Simulation summary

formula	symmetry	system	theory	remark	result	measured
bütschliite K2CaC2O6	-	+4.5% [1-100] uniaxial strain	DFT-PBEsol	-	lattice constant c 17.70 Å; density 2.589 g/cm³; mean distance to the nearest neighbour 1.663 Å; shortest distance from O to its first shell of neighbours 1.296 Å; longest distance from O to its first shell of neighbours 1.299 Å; mean transverse strain -1.298 %	unstrained K2CaC2O6 (R-3m): a = 5.38, c = 18.12 Å (X-ray diffraction); unstrained K2CaC2O6 (buetschliite, R-3m): density 2.61 g/cm³
Mg2Cd3STe4	Cm	-2.4% [010] uniaxial strain	DFT-PBE	-	mean electron effective mass 0.12 m_e	-
delta-VN	-	at the lattice parameters of TiN	DFT-PBEsol	-	density of states within about 0.2 eV of the Fermi level 0.939 states/eV per atom; mean Fermi velocity 4.063 10⁵ m/s; largest spin moment on one atom 0.000 μB	-
InBNSb	R3m	-	r2SCAN+rVV10	-	density of states within about 0.2 eV of the Fermi level 0.113 states/eV per atom	-
AlGaO3	R3c	-1% biaxial strain in the (11-20) plane	DFT-PBEsol	without LO-TO splitting	highest zone-center phonon frequency 720 cm-1	-
W2S3Te	Pmc21	-2.4% [100] uniaxial strain	PBE+D3(BJ)	-	calculated band gap 0.82 eV	-
Cs2AgCrF6	P-3m1	-	PBE+U	-	volume 22.0 Å³/atom	-
In2GaAlSb4	Pmm2	-	DFT (LDA)	doubtful: the gap is so narrow that the bands may be crossed or inverted	calculated smallest direct gap 0.126 eV	-